With DFT-PBEsol, we obtain for MnNi6Zn intermetallic [P-6m2, hexagonal] a calculated band gap Eg of 0.00 eV.

Calculations on full-Heusler Ru2SiTi (-0.5% uniaxial strain along [110]) with DFT (LDA) yield a calculated band gap Eg of 0.00 eV. As measured, unstrained Ru2SiTi (Fm-3m) has a band gap of 0.24 eV (polycrystal).